Calculated properties

According to HSE06, Ga₄AlP₄Sb in Imm2 (-3% isotropic strain within the (001) plane) has a lattice parameter along the a axis of 3.837 angstrom, a cell length b of 19.23 angstrom, a length of lattice vector c of 5.738 angstrom, a D_calc of 4.326 g/cm3, an average nearest-neighbor distance of 2.368 angstrom and a shortest center-to-vertex distance in the P coordination polyhedron of 2.341 angstrom.
According to r2SCAN, Ta3Al5 in Cmmm has a lattice parameter along the a axis of 8.106 angstrom, a cell length b of 8.389 angstrom, a length of lattice vector c of 3.805 angstrom, a D_calc of 8.698 g/cm3 and an average nearest-neighbor distance of 2.760 angstrom.
At the r2SCAN level, LiAuH₂ in R3̄m (under uniaxial strain of -1.5% in the [0001] direction) shows a lattice parameter along the a axis of 3.217 angstrom, a length of lattice vector c of 14.09 angstrom, a D_calc of 8.126 g/cm3, an average nearest-neighbor distance of 1.727 angstrom, a shortest center-to-vertex distance in the H coordination polyhedron of 1.641 angstrom and a d_max from H to its first coordination shell of 1.641 angstrom.
At the r2SCAN level, Pd3Au in I4/mmm (at 4 GPa) shows a lattice parameter along the a axis of 3.937 angstrom, a length of lattice vector c of 7.856 angstrom, a D_calc of 14.08 g/cm3, an average nearest-neighbor distance of 2.781 angstrom, a shortest center-to-vertex distance in the Au coordination polyhedron of 2.781 angstrom and a d_max from Au to its first coordination shell of 2.784 angstrom.
At the HSE06 level, CdZn₃Se₄ in R3m shows a lattice parameter along the a axis of 4.101 angstrom, a length of lattice vector c of 40.46 angstrom, a D_calc of 5.280 g/cm3 and an average nearest-neighbor distance of 2.486 angstrom.
According to r2SCAN, α-Ga₄GeO₈ has a lattice parameter along the a axis of 12.22 angstrom, a cell length b of 3.003 angstrom, a length of lattice vector c of 9.400 angstrom, a D_calc of 5.646 g/cm3, an average nearest-neighbor distance of 1.850 angstrom and an angle between the a and c axes of the conventional cell of 125.1 degrees. Experimentally, it has a = 12.169, b = 3.005, c = 9.414 Å (diffraction, on the paper's own axes).
At the r2SCAN level, ZrIn₂Ga in I4/mmm (0.5 GPa) shows a lattice parameter along the a axis of 4.100 angstrom, a length of lattice vector c of 9.766 angstrom, a D_calc of 7.903 g/cm3, an average nearest-neighbor distance of 2.899 angstrom, a shortest center-to-vertex distance in the Ga coordination polyhedron of 2.899 angstrom and a d_max from Ga to its first coordination shell of 3.188 angstrom.
According to r2SCAN, CsCl-type ruthenium aluminide has a lattice parameter along the a axis of 2.983 angstrom, a D_calc of 8.013 g/cm3, an average nearest-neighbor distance of 2.583 angstrom and an avg. distance from Al to its 8 NNs of 2.583 angstrom. As measured, it has a = 2.992 Å (diffraction) and a density of 7.95 g/cm³ (B2).
At the PBEsol level, La₂RhGe in Amm2 shows a lattice parameter along the a axis of 4.226 angstrom, a cell length b of 4.345 angstrom, a length of lattice vector c of 10.60 angstrom, a D_calc of 7.736 g/cm3 and an average nearest-neighbor distance of 2.804 angstrom.
At the r2SCAN level, Sr₄SbPBr₂ in I4̄m2 (1 GPa) shows a lattice parameter along the a axis of 6.337 angstrom, a length of lattice vector c of 13.19 angstrom, a D_calc of 4.157 g/cm3, an average nearest-neighbor distance of 3.090 angstrom, a shortest center-to-vertex distance in the Br coordination polyhedron of 3.170 angstrom and a d_max from Br to its first coordination shell of 3.390 angstrom.
According to r2SCAN, MgScNO in P4/mmm has a lattice parameter along the a axis of 3.115 angstrom, a length of lattice vector c of 4.370 angstrom, a D_calc of 3.886 g/cm3 and an average nearest-neighbor distance of 2.185 angstrom.
At the r2SCAN level, GaAlN₂ in Pmmn shows a lattice parameter along the a axis of 2.922 angstrom, a cell length b of 4.128 angstrom, a length of lattice vector c of 5.855 angstrom, a D_calc of 5.865 g/cm3, an average nearest-neighbor distance of 2.037 angstrom and a shortest center-to-vertex distance in the N coordination polyhedron of 2.019 angstrom.
At the r2SCAN level, Mg₂STe in Pmn2₁ (1.5 GPa) shows a lattice parameter along the a axis of 4.248 angstrom, a cell length b of 8.608 angstrom, a length of lattice vector c of 5.865 angstrom, a D_calc of 3.225 g/cm3, an average nearest-neighbor distance of 2.514 angstrom and an average distance from the Mg site to its 4 nearest neighbors of 2.604 angstrom.
According to r2SCAN, Pd₅Ag₃ in Cmmm has a lattice parameter along the a axis of 7.881 angstrom, a cell length b of 8.087 angstrom, a length of lattice vector c of 3.946 angstrom, a D_calc of 11.30 g/cm3, an average nearest-neighbor distance of 2.787 angstrom and a shortest center-to-vertex distance in the Ag coordination polyhedron of 2.784 angstrom.
At the r2SCAN level, BaMg₂O₃ in Immm (2 GPa) shows a lattice parameter along the a axis of 3.576 angstrom, a cell length b of 4.144 angstrom, a length of lattice vector c of 10.49 angstrom, a D_calc of 4.996 g/cm3, an average nearest-neighbor distance of 2.137 angstrom and a shortest center-to-vertex distance in the Mg coordination polyhedron of 2.007 angstrom.
According to r2SCAN+D3(BJ), 3R-tantalum disulfide (under uniaxial strain of -2% in the [0001] direction) has a lattice parameter along the a axis of 3.321 angstrom, a length of lattice vector c of 17.95 angstrom, a D_calc of 7.121 g/cm3, an average nearest-neighbor distance of 2.464 angstrom, a shortest center-to-vertex distance in the Ta coordination polyhedron of 2.463 angstrom and a d_max from Ta to its first coordination shell of 2.466 angstrom. In the lab, unstrained TaS2 (3R, R3m) shows a = 3.32, c = 17.9 Å. In the lab, unstrained TaS2 (hexagonal, P63/mmc) shows a density of 6.86 g/cm³.
At the r2SCAN level, CoNi₃ in I4/mmm shows a lattice parameter along the a axis of 3.467 angstrom, a length of lattice vector c of 7.020 angstrom, a D_calc of 9.252 g/cm3 and an average nearest-neighbor distance of 2.451 angstrom.
According to HSE06+D3, N (nitrogen) in Cmcm (remark: doubtful: two programs disagree under rev-vdW-DF2) has a lattice parameter along the a axis of 4.684 angstrom.
At the r2SCAN level, gamma-titanium aluminide in P4/mmm (under uniaxial strain of -2% in the [001] direction) shows a lattice parameter along the a axis of 2.833 angstrom, a length of lattice vector c of 3.973 angstrom, a D_calc of 3.898 g/cm3, an average nearest-neighbor distance of 2.821 angstrom, a shortest center-to-vertex distance in the Al coordination polyhedron of 2.821 angstrom and a d_max from Al to its first coordination shell of 2.833 angstrom. Measurements on TiAl (tetragonal P4/mmm) find a = 2.831, c = 4.067 Å (phase in multiphase Ta-doped Ti-Al alloy, XRD Rietveld refinement). Measurements on unstrained TiAl (γ, tetragonal, P4/mmm) find a density of 3.84 g/cm³.
At the r2SCAN+rVV10 level, AlB2N3 in Cm (-2% uniaxial strain along [100]) shows a lattice parameter along the a axis of 5.614 angstrom, a cell length b of 2.632 angstrom, a length of lattice vector c of 7.017 angstrom, a D_calc of 2.974 g/cm3, an average nearest-neighbor distance of 1.535 angstrom and a shortest center-to-vertex distance in the Al coordination polyhedron of 1.824 angstrom.
According to r2SCAN, Ta₃NbW₂ in P4/mmm has a lattice parameter along the a axis of 3.240 angstrom, a length of lattice vector c of 9.837 angstrom, a D_calc of 16.14 g/cm3 and an average nearest-neighbor distance of 2.796 angstrom.
At the r2SCAN level, ScGaAl₂N₄ in P4mm shows a lattice parameter along the a axis of 3.008 angstrom, a length of lattice vector c of 8.365 angstrom, a D_calc of 4.930 g/cm3, an average nearest-neighbor distance of 2.006 angstrom, a shortest center-to-vertex distance in the Al coordination polyhedron of 1.939 angstrom and a d_max from Al to its first coordination shell of 2.127 angstrom.
According to r2SCAN, CaTi₂Ir₂ in I4/mmm (7.5 GPa) has a lattice parameter along the a axis of 4.147 angstrom, a length of lattice vector c of 10.72 angstrom, a D_calc of 9.369 g/cm3, an average nearest-neighbor distance of 2.643 angstrom, a shortest center-to-vertex distance in the Ti coordination polyhedron of 2.505 angstrom and a d_max from Ti to its first coordination shell of 2.505 angstrom.
At the HSE06 level, In₃Al₂As₅ in R3m (3 GPa) shows a lattice parameter along the a axis of 4.136 angstrom, a length of lattice vector c of 50.82 angstrom, a D_calc of 5.115 g/cm3, an average nearest-neighbor distance of 2.505 angstrom, a shortest center-to-vertex distance in the As coordination polyhedron of 2.419 angstrom and a d_max from As to its first coordination shell of 2.611 angstrom.